Calculated properties

H2 Mg1 O10 P2 V2 (space group P-1) / r2SCAN+U / ⟨q_Bader⟩(Mg): 1.77 e / ⟨q_Bader⟩(V): 2.03 e / ⟨q_Bader⟩(H): 0.62 e / ⟨q_Bader⟩(P): 3.90 e / ⟨q_Bader⟩(O): -1.49 e
bismuth orthoniobate (space group C2) / r2SCAN shifted to the HSE06 gap + SOC / index of refraction for b-polarized light (589 nm): 2.21 / 589 nm refractive index for polarization 25° off the c-axis: 2.23 / principal refractive index at 589 nm (46° from a): 2.54
K1 Np2 Rb3 Te6 (space group C2/m) / HSE06 hybrid DFT / computed band gap: 1.0 eV
Bi1 Cs5 F2 O4 (space group Amm2) / r2SCAN+rVV10 / me* (DOS): 0.95 mₑ / 300 K effective density of conduction-band states NC: 2.3e+19 cm^-3 / E_CB2 − E_CB1: 2.18 eV / effective mass of holes: 4.1 mₑ / m*_DOS,h: 8.2 mₑ / Nv at 300 K: 5.9e+20 cm^-3
O8 S2 Sr1 Zn1 (space group R-3) / r2SCAN meta-GGA / C15: 0.1 GPa
Mg14HfSb (space group Amm2) / r2SCAN meta-GGA / electric field gradient (EFG) Vzz at hafnium nuclei: 9.45 ×10²¹ V/m² / Hf quadrupolar asymmetry parameter ηQ: 0.24 / absolute value of the nuclear quadrupole coupling constant of hafnium: 770 MHz / highest Hf NQR frequency: 164 MHz / electric field gradient (EFG) Vzz at antimony nuclei: -13.6 ×10²¹ V/m² / Sb quadrupolar asymmetry parameter ηQ: 0.67
Ca2 Mg1 Sr8 (space group C2/m) / r2SCAN meta-GGA / C44: 11.4 GPa / C55: 7.0 GPa / C66: 6.5 GPa / C15: -3.1 GPa / C25: -3.1 GPa / C35: 8.4 GPa
Mg4 Ru1 Y1 (space group Cmmm), 99Ru Mössbauer spectrum / r2SCAN meta-GGA / Ru IS vs. Ru metal: -0.16 mm/s / Ru quadrupole coupling constant: 0.24 mm/s / electric field gradient (EFG) Vzz at ruthenium nuclei: 3.12 ×10²¹ V/m² / Ru quadrupolar asymmetry parameter ηQ: 0.92
LaIrPdGe2 (space group P4/nmm) / r2SCAN meta-GGA / imaginary part of the interband dielectric function at 3 eV: 11 / imaginary part of the interband dielectric function at 5 eV: 9.1
I3 Nb1 Se1 (space group C2/c) / r2SCAN+rVV10 / C46: 0.5 GPa
B3 C4 Y4 (space group P-1) / r2SCAN meta-GGA / N(EF): 0.17 per eV per atom
Ca1 S4 Sc2 (space group Cmcm) / r2SCAN meta-GGA / mean atomic volume: 21 Å3/atom; vs lab value: Ca1 S4 Sc2 (Pnma): volume = 20.63 Å³/atom (diffraction)
Pd2 Pt9 Ti1 (space group P4/mmm) / r2SCAN meta-GGA / imaginary part of the interband dielectric function at 0.5 eV: 152 / imaginary part of the interband dielectric function at 0.75 eV: 112 / imaginary part of the interband dielectric function at 1 eV: 68 / imaginary part of the interband dielectric function at 1.25 eV: 50 / imaginary part of the interband dielectric function at 1.5 eV: 41 / imaginary part of the interband dielectric function at 2 eV: 27
B1 Ge2 La2 Ru2 (space group C2/m) / r2SCAN meta-GGA / ⟨q_Bader⟩(La): 1.55 e / ⟨q_Bader⟩(Ru): -0.81 e / ⟨q_Bader⟩(Ge): -0.54 e / ⟨q_Bader⟩(B): -0.42 e
Cu4SnGe (space group Cmcm) / r2SCAN meta-GGA / average QTAIM atomic volume of Cu: 12.3 Å^3 / average QTAIM atomic volume of Sn: 21.2 Å^3 / average QTAIM atomic volume of Ge: 15.9 Å^3
La1 Se1 Te1 Y1 (space group R3m) / r2SCAN+rVV10 (remark: metallic, and in good metals electrons carry most of the heat) / κe at 300 K (Wiedemann–Franz, r2SCAN): 15 W/(m K) / ratio of bulk modulus to shear modulus: 1.88 / longitudinal speed of sound: 4.37 km s⁻¹ / transverse acoustic velocity: 2.44 km s⁻¹ / vm: 2.71 km s⁻¹ / θD: 264 K / κ_min: 0.55 W/(m K)
C5H5AuClNO (space group P-1) / HSE06 hybrid DFT / computed band gap: 2.9 eV
Ir1 La4 Pt1 Se2 (space group P2/m) / r2SCAN+rVV10 / unscreened free-electron (Drude) plasma energy: 3.08 eV / minimum unscreened ħω_p over polarizations: 2.60 eV / lowest plasmon energy: 11.18 eV / solar-weighted absorptance of an optically thick sample: 62 % / T_lum (film thickness 10 nm): 61 % / width of the hyperbolic frequency range: 0.00 eV
Al3 Pd4 Y2 (space group Cmce) / r2SCAN meta-GGA / plasma energy: 3.28 eV / √⟨v_F²⟩: 3.86 ×10⁵ m/s / ρ0λ product: 19.4 ×10⁻¹⁶ Ω m² / minimum plasma frequency: 3.16 eV / Drude plasma energy (maximum over directions): 3.37 eV / ρλ product along the best axis: 18.4 ×10⁻¹⁶ Ω m²
FeCr2O8(NO2) (space group C2/m) / r2SCAN+U+rVV10 / first-order pressure coefficient of the electronic gap: 74.3 meV/GPa / computed ∂Eg/∂(ln V): -1.84 eV / d ln M/d ln V: 0.01 / incompressibility K: 24.8 GPa
Al1 Cu2 Sr1 (space group P63/mmc) / r2SCAN meta-GGA / closest Cu–Al contact distance: 2.48 Å / closest Sr–Cu contact distance: 3.02 Å
Ca1 Li2 O7 Ta2 (space group I4/mmm) / r2SCAN shifted to the HSE06 gap / direct absorption edge (α = 1 μm⁻¹): 4.90 eV / computed absorption onset energy minus bandgap: 1.24 eV / direct absorption edge (α = 10 μm⁻¹): 5.10 eV / coefficient of direct absorption for 589 nm light: 0.00 per μm / ideal solar conversion efficiency of a 0.5 micron thick PV cell without phonon-assisted absorption: 0.0 %
Ca1 F8 Li2 Pa1 (space group I-4) / r2SCAN meta-GGA / mean atomic volume: 13 Å3/atom
barium iridium trioxide (space group C2/c) / r2SCAN meta-GGA / mean atomic volume: 14 Å3/atom; vs lab value: BaIrO3 (Pm-3m): volume = 13.79 Å³/atom (diffraction)
Fe3 Zn10 (space group Fmm2) / r2SCAN meta-GGA / n(Fe 3d) per atom summed over filled states: 7.0 / DOS-weighted average of E − EF over occupied Fe 3d states: -2.47 eV / n(Zn 3d) per atom summed over filled states: 10 / DOS-weighted average of E − EF over occupied Zn 3d states: -7.60 eV
Cr1 Rh7 (space group Fm-3m) / r2SCAN meta-GGA / shear modulus μ: 155 GPa / modulus of elasticity: 387 GPa / ν: 0.25 / density ρ: 11.7 g cm⁻³ / incompressibility K: 258 GPa / universal elastic anisotropy index: 0.36
Ce1 Rh1 (space group Cmcm) / r2SCAN meta-GGA / plasma energy: 3.63 eV / √⟨v_F²⟩: 2.68 ×10⁵ m/s / ρ0λ product: 12.0 ×10⁻¹⁶ Ω m² / minimum plasma frequency: 3.27 eV / Drude plasma energy (maximum over directions): 4.00 eV / ρλ product along the best axis: 10.3 ×10⁻¹⁶ Ω m²
C13H11Br2NO3S2 (space group P-1) / r2SCAN+rVV10 / ⟨q_Bader⟩(C): 0.21 e / ⟨q_Bader⟩(H): 0.17 e / ⟨q_Bader⟩(O): -1.23 e / ⟨q_Bader⟩(N): -1.34 e / ⟨q_Bader⟩(S): 0.25 e / ⟨q_Bader⟩(Br): -0.06 e
Ir1 La1 Ni2 (space group R-3m) / r2SCAN meta-GGA / reflectance dip wavelength: 390 nm / reflectance R(λ_dip): 51 %
Ga1 In5 Sn1 (space group Imma) / r2SCAN meta-GGA / intensity reflection coefficient at 450 nm: 88 % / intensity reflection coefficient at 550 nm: 89 % / intensity reflection coefficient at 633 nm: 89 % / intensity reflection coefficient at 650 nm: 89 %
Bi2 Ca1 Pt2 (space group P21/m) / r2SCAN+rVV10 / plasma energy: 3.92 eV / √⟨v_F²⟩: 5.78 ×10⁵ m/s / ρ0λ product: 19.8 ×10⁻¹⁶ Ω m² / minimum plasma frequency: 2.35 eV / Drude plasma energy (maximum over directions): 4.59 eV / ρλ product along the best axis: 14.1 ×10⁻¹⁶ Ω m²
Cu1 S5 Sc1 Sn2 (space group Cmc21) / r2SCAN meta-GGA / mean atomic volume: 22 Å3/atom